When the (01-12) surface of Sr4Zn3Al3Si17 (space group R3c) is calculated with r2SCAN, the specific surface energy is 0.87 J/m^2.
When Ba3ZnO (space group I4/mcm, No. 140) is calculated with r2SCAN, the largest atom-resolved magnetic moment is 0.28 μB, the saturation magnetization is 0.00 T, the absolute DOS spin polarization at E_F is 0.00 % and the energy of the lowest non-ferromagnetic order relative to the ferromagnetic state is -42 meV per magnetic atom.
We ran r²SCAN+rVV10 on La4Ga6BrF (space group R3m) and found that its average volume per atom is 24.1 Å3/atom.
When Na4P2S6 (space group C2/m, No. 12) is calculated with r²SCAN+rVV10, the ΔH_f is -1.01 eV per atom.
When ZrTi5O12 (space group Cm, No. 8) is calculated with r2SCAN, the net magnetic moment μ is 0.00 μ_B/atom.
We ran r2SCAN on VNi5 (space group P2/m, No. 10) and found that its G-modulus is 91 GPa and its Young's modulus of elasticity is 241 GPa.
When cubic Lu2Ge2O7 is calculated with HSE06, of the electrons alone, at long wavelengths, the RI is 1.974 and the birefringence is 0.000.
When Li7Ti16N24 (space group Pmmm, No. 47) is calculated with r2SCAN, the net magnetic moment μ is 0.00 μ_B/atom.
We ran r2SCAN on a Li11Ti24N36(102) slab (space group Pmmm, No. 47) and found that its E_vac − E_F is 4.83 eV.
We ran r2SCAN on Fe2Co4PdPt8Al (space group P4/mmm) (remark: the magnetic order is undecided) and found that its net magnetic moment μ is 1.08 μ_B/atom.
We ran r2SCAN on Rb2Ba22Si8O39 (space group P4/m, No. 83) and found that its compression modulus is 74 GPa.
We ran r²SCAN, against HSE06's band edges on Be_{Al} in Sr10Ca2Ga4Al10O32Te (space group I-4, No. 82) and found that its acceptor charge transition level referenced to the VBM is 1.16 eV and its energy separation between the deepest defect level and the nearest band edge is 1.16 eV.
When V2O5 (space group C2, No. 5) is calculated with HSE06, the average volume per atom is 17.7 Å3/atom. As measured, V2O5 (Pmmn) has a volume of 12.91 Å³/atom (diffraction).
When LiCuAlBS4 (space group Pc) is calculated with r2SCAN, the vertical energy gap from the conduction band edge to the next band up is 0.96 eV, the closest approach in energy of the top valence band to the next lower band around the VBM is 0.00 eV, the smallest principal effective mass of holes is 1.72 m0, the highest hole effective mass in any crystal direction is 3.90 m0, the magnitude of the exchange splitting of the valence band edge is 0.00 eV and the energy separation between the highest and second-highest valence bands at the VBM k-point is 0.01 eV.
When B3PS3 (space group C2221, No. 20) is calculated with r2SCAN, the compression modulus is 111 GPa.
We ran r2SCAN on the (010) surface of monoclinic Ga2S3 (space group Cc) and found that its specific surface energy is 0.44 J/m^2.
We ran HSE06 on MgZn2O3 (space group Cc) and found that its computed smallest direct gap is 3.34 eV, its ρ is 4.73 g/cm3 and its decomposition energy (negative if stable) is 25 meV atom⁻¹. Experiment gives MgZn2O3 (alloy, P63mc) a band gap of 3.99 eV (film, optical transmission).
When the (0001) surface of Hf3Cd4B4 (space group P-3m1) is calculated with r2SCAN, the specific surface energy is 0.68 J/m^2.
When LiZr2N3 (space group P3112, No. 151) is calculated with r2SCAN, the ΔH_f is -1.66 eV per atom.
When Ta8WN15 (space group C2/m, No. 12) (spin polarization neglected) is calculated with r2SCAN, the ρ is 10.02 g/cm3 and the crystal binding energy relative to isolated atoms is 7.14 eV per atom.
When GeSe (space group Pmn21, No. 31) is calculated with G0W0 with spin-orbit coupling, the computed bandgap is 1.02 eV. As measured, GeSe (orthorhombic, Pnma) has a band gap of 1.16 eV.
When Cs2Sc6S9 (space group P-31m, No. 162) is calculated with r2SCAN, the G-modulus is 30 GPa and the Young's modulus of elasticity is 75 GPa.
When Rh15(B6AsO18)(BO3)10 (space group R-3, No. 148) is calculated with B3LYP, the computed E_gap with SO coupling is 3.05 eV, the ρ is 5.71 g/cm3 and the decomposition energy (negative if stable) is 23 meV atom⁻¹.
When MgPtTe (space group F-43m, No. 216) is calculated with r²SCAN+rVV10, the ρ is 9.08 g/cm3, the decomposition energy (negative if stable) is 77 meV atom⁻¹, the crystal binding energy relative to isolated atoms is 4.19 eV per atom and the density of states at the Fermi level is 0.13 per eV per atom.